First-principles data

Ga<sub>2</sub>NaKTe<sub>4</sub> [I422], +1% uniaxial strain parallel to [110] by PBEsol -> V/N 30 Å3/atom
AlGa<sub>2</sub>LuO<sub>6</sub> [R3] by PBEsol -> V/N 10 Å3/atom
InAgPBr [I2<sub>1</sub>2<sub>1</sub>2<sub>1</sub>] by PBEsol -> V/N 28 Å3/atom
Ti3Pt3GeSi2 [P-6] by MACE-MPA-0 (machine-learned potential) -> V/N 15 Å3/atom
AgInTe2 [R3m] by PET-MAD-S 1.6 (machine-learned potential) -> V/N 34 Å3/atom [lab value: AgInTe2 (I-42d): volume = 33.02 Å³/atom (diffraction)]
Mo<sub>3</sub>WS<sub>8</sub> [Imm2], -3% uniaxial strain parallel to [001] by r2SCAN+D3(BJ) -> V/N 18 Å3/atom
B<sub>2</sub>NAs [C2/m] by rev-vdW-DF2 (remark: doubtful: the cells may differ in a second way, such as a distortion that only some of them made, so their differences needn't come from the stated change) -> V/N 11 Å3/atom
rock-salt NbN by PBEsol -> V/N 10 Å3/atom [lab value: volume = 10.52 Å³/atom (diffraction)]
SnGaIr<sub>2</sub> [P-6m2] by PET-OMAD-S (machine-learned potential) -> V/N 18 Å3/atom
SrInSi2 [P4/mmm], at 0.5 GPa by PBE -> V/N 23 Å3/atom
SnCSi<sub>2</sub>O<sub>8</sub> [C2] by PBE -> V/N 13 Å3/atom
Fe<sub>3</sub>CrO<sub>6</sub> [R3] by PBE -> V/N 10 Å3/atom
TlAgZrMg [F-43m] by r2SCAN -> V/N 21 Å3/atom
Co<sub>3</sub>Ti [I4/mmm] by PBEsol -> V/N 11 Å3/atom [lab value: Co3Ti (Pm-3m): volume = 11.80 Å³/atom (diffraction)]
Sn<sub>2</sub>Ni<sub>2</sub>Cu<sub>3</sub>Ag [Amm2], pressure: 8 GPa by PBE -> V/N 14 Å3/atom
In3NSb2 [P3m1] by optB88-vdW -> V/N 30 Å3/atom